Calculated properties

[SCAN+rVV10] Cd3HgZn2Te6 [P3m1], As substituting for Te (site 6 of 6), 4.17% As (remark: doubtful: the moment doesn't fit the electron count, so bands are partly filled on this k-mesh): calculated widest gap near the Fermi level = 0.294 eV, calculated gap between filled and empty levels = 0.000 eV
[PBEsol] monazite-type LaVO4, P_{O} (site 2 of 4), 1 out of 16 (remark: doubtful): calculated widest gap near the Fermi level = 1.258 eV [experiment: undoped LaVO4 (monoclinic monazite, P21/c): band gap = 3.5 eV (powder)]
[SCAN+rVV10] LaAgMo2O8 [I-4]: calculated widest gap near the Fermi level = 2.952 eV, calculated gap between filled and empty levels = 2.952 eV
[evGW@r2SCAN] PtSi3As2 [P1]: calculated widest gap near the Fermi level = 0.975 eV, calculated gap between filled and empty levels = 0.975 eV
[HSE06] CdHgSeTe [R3m], Li substituting for Cd, 14.3% Li: calculated widest gap near the Fermi level = 0.221 eV, calculated gap between filled and empty levels = 0.000 eV
[optB86b-vdW] B5N4P [Imm2], Li_{i}^{×}, 70-atom simulation cell: calculated widest gap near the Fermi level = 0.505 eV, calculated gap between filled and empty levels = 0.000 eV
[r2SCAN+D3(BJ)-ATM] AgAlSe2 [P-4m2], Va_{Se}^{×}, 32-atom simulation cell: calculated widest gap near the Fermi level = 1.012 eV, calculated gap between filled and empty levels = 1.012 eV [experiment: undoped AgAlSe2 (chalcopyrite, I-42d): band gap = 2.55 eV]
[HSE06] In2Ga4BP7 [Cm], Pb_{In} (site 2 of 2), 1 out of 4: calculated widest gap near the Fermi level = 0.905 eV, calculated gap between filled and empty levels = 0.000 eV
[HSE06] Zn2PBr [I-42d], Va_{Br}^{×}, 32-atom simulation cell: calculated widest gap near the Fermi level = 1.694 eV, calculated gap between filled and empty levels = 0.000 eV
[HSE06] Ca4PdO6 [R-3c], La_{Ca} (6-fold site), 1 out of 16: calculated widest gap near the Fermi level = 2.142 eV, calculated gap between filled and empty levels = 0.445 eV, net spin moment of the cell = 1 μB, largest spin moment on one atom = 0.268 μB
[LDA] Ga3Al4BN8 [Cm], B_{i}^{×}, 48-atom simulation cell: calculated widest gap near the Fermi level = 1.502 eV, calculated gap between filled and empty levels = 0.240 eV
[B3PW91] galena (PbS) [Fm-3m], Ir_{Pb}, with 6.25% iridium: calculated widest gap near the Fermi level = 0.303 eV, calculated gap between filled and empty levels = 0.000 eV [experiment: undoped PbS (Fm-3m): band gap = 0.42 eV (300 K)]
[DD-RSH-CAM+SOC] Ba3V2O8 [R-3m], Sr substituting for Ba (10-fold site), 16.7% Sr: calculated widest gap near the Fermi level = 7.377 eV, calculated gap between filled and empty levels = 7.377 eV [experiment: undoped Ba3V2O8 (R-3m): optical gap = 3.57 eV (powder, diffuse reflectance edge)]
[HSE06+D3(BJ)] HfPt2S6 [R-3], Y substituting for Hf, 1 in 4: calculated widest gap near the Fermi level = 2.048 eV, calculated gap between filled and empty levels = 0.000 eV
[DSH] B-Ta2O5 [C2/c], Ag substituting for Ta, 1 in 8 (remark: doubtful): calculated widest gap near the Fermi level = 2.537 eV [experiment: undoped Ta2O5 (Amm2): band gap = 4.0 eV (powder, diffuse reflectance)]
[PBE0-1/3] wolframite-type ZnMoO4, vanadium at the zinc position, 1 out of 4: calculated widest gap near the Fermi level = 2.512 eV, calculated gap between filled and empty levels = 1.999 eV, net spin moment of the cell = 3 μB, largest spin moment on one atom = 2.112 μB [experiment: undoped ZnMoO4 (wolframite, P2/c): band gap = 3.22 eV]